Simulation summary

Ca2Pd2Bi (C2/c), (0 1 0) surface, thickness t = 11.3 Å
functional: hybrid DFT (HSE06)
WF: 3.6 eV

RhPoBr, sheet
functional: hybrid DFT (HSE06)
EA: 3.8 eV

Mn2Ga3 (P4/m), Sn substitutional on Ga (SnGa) (next to 8 Ga and 4 Mn), substitution level 1/18
functional: hybrid DFT (HSE06)
N(E) within ~0.4 eV of EF: 0.365 states/eV per atom
electron spin polarization in an energy window around EF: -27.05 %
maximum site-projected spin moment: 3.955 Bohr magnetons

lithia (Li2O) (Fm-3m), (1 1 0) surface, thickness t = 4.9 Å
functional: hybrid DFT (HSE06)
theoretical E_gap: 4.4 eV
measured: bulk Li2O (Fm-3m): optical gap 6.6 eV (optical absorption)

BaTiRhP2 (I-4m2), neutral vacant Ti site (VTi), 25 atoms per supercell, pure elements as reference
functional: PET-OMAD-S (machine-learned potential)
formation enthalpy: 2.5 eV

ordered CdS0.4Se0.4Te0.2 (Cm), (0 1 0) surface, thickness t = 4.3 Å
functional: hybrid DFT (HSE06)
mean distance to the closest neighbouring atom: 2.530 Å
film thickness measured between the outermost atomic centers: 3.487 Å
minimum interatomic distance: 2.458 Å

ScSiTe3 (P-31m), sheet, 1 layer
functional: DFT-LDA
EA: 5.0 eV

TaAuAl (P4/nmm), (1 0 0) surface, thickness t = 8.5 Å
functional: DFT-LDA
N(E) within ~0.2 eV of EF: 0.620 states/eV per atom

Pd2AgTe4 (Fd-3m), Na substitutional on Ag (NaAg), substitution level 1/8
functional: SG4
N(E) within ~0.4 eV of EF: 0.573 states/eV per atom

Sr6Zn5Al (Cmmm), (0 1 0) surface, thickness t = 16.2 Å
functional: DFT (PBEsol)
WF: 2.8 eV

V5Mo4 (I4/mmm), neutral interstitial N (N_{i}), supercell size: 27 atoms
functional: DFT (r2SCAN)
N(E) within ~0.4 eV of EF: 0.764 states/eV per atom

RhPtCu2 (R3m), (11-20) surface, thickness t = 6.6 Å
functional: DFT (PBEsol)
remark: doubtful
N(E) within ~0.2 eV of EF: 1.292 states/eV per atom